compound; space group; functional; remark; mean atomic volume [Å³/atom]; experiment
tetragonal Cl2Rb; I4/mmm, no. 139; DFT-LDA; -; 30.5; -
La2NiCuGe2; P-6m2; r2SCAN meta-GGA; -; 21.7; -
monoclinic CaCd4P6Sr3; Cm, no. 8; PET-OMAD-S (machine-learned potential); -; 23.1; -
monoclinic F2O6ScSe2Y; Pm, no. 6; r2SCAN meta-GGA; -; 15.5; -
monoclinic C4Hf5N; C2/m, no. 12; PET-MAD-S 1.6 (machine-learned potential); -; 12.3; -
Ba5Se2S2Te; Cm; DFT (PBEsol); -; 35.1; -
triclinic Cl2O3Te2; P-1, no. 2; r2SCAN+D3(BJ); -; 20.0; -
tetragonal ordered Cd0.2Zn0.8Te; I-4, no. 82; HSE06 hybrid DFT; -; 30.2; -
rhombohedral Cu2MgPdSc4; R-3m, no. 166; DFT (PBEsol); -; 18.1; -
triclinic ordered Ta0.5Nb0.5P2; P1, no. 1; HISS; -; 15.6; -
rhombohedral CZr3; R-3m, no. 166; r2SCAN+D3(BJ)-ATM; -; 18.7; -
monoclinic CoNi4; C2/m, no. 12; MEAM (force field); -; 10.9; -
orthorhombic Ba3GaInSn2; Imm2, no. 44; MACE-MPA-0 (machine-learned potential); -; 36.8; -
Ba2Sr2Bi2S; I4/mmm; PET-OMat-S (machine-learned potential); -; 41.1; -
trigonal Ag2CoCu3; P-3m1, no. 164; EAM (force field); -; 13.9; -
Zr2SSe2Te; Cm; r2SCAN+D3(BJ); -; 26.7; -
monoclinic Mg5O6Sr; C2/m, no. 12; rigid-ion Morse (force field); -; 10.8; -
tetragonal AlAs4S16Sc3; I-4, no. 82; r2SCAN meta-GGA; -; 26.1; -
orthorhombic InNi2Sn2; Pmmn, no. 59; MACE-MPA-0 (machine-learned potential); -; 18.7; -
Sb3As5Te6; Pm; DFT (PBEsol); doubtful: it relaxed to a cell whose proportions differ from the given one's by over 8%; 27.2; -
orthorhombic AlRu4Ti3; Fmmm, no. 69; DFT (PBEsol); -; 13.9; -
orthorhombic InPt3Rh; Cmcm, no. 63; r2SCAN meta-GGA; -; 15.7; -
tetragonal AlCoY2; P4/mmm, no. 123; PET-OMat-S (machine-learned potential); -; 21.3; -
BaSr2RhO5; Immm; r2SCAN meta-GGA; -; 15.1; -
monoclinic Al4As2B5GaP8; Cm, no. 8; r2SCAN meta-GGA; -; 16.3; -
Ni7GaAs2; I4/mmm; DFT (PBEsol); -; 12.2; -
rhombohedral GeSSc2; R-3m, no. 166; r2SCAN meta-GGA; -; 19.5; -
lacunar spinel V4GaSe8; F-43m; MACE-MPA-0 (machine-learned potential); -; 20.8; volume 20.02 Å³/atom (diffraction)
monoclinic Br4CaTl2; C2/m, no. 12; HSE06 hybrid DFT; -; 36.6; -
triclinic Au5Ir; P-1, no. 2; HSE06 hybrid DFT; doubtful; 16.9; -
orthorhombic CSiW2; Pmm2, no. 25; HSE06 hybrid DFT; -; 13.0; -
orthorhombic ordered SnSe0.5Te0.5; Pmm2, no. 25; r2SCAN+rVV10+SOC; -; 29.8; -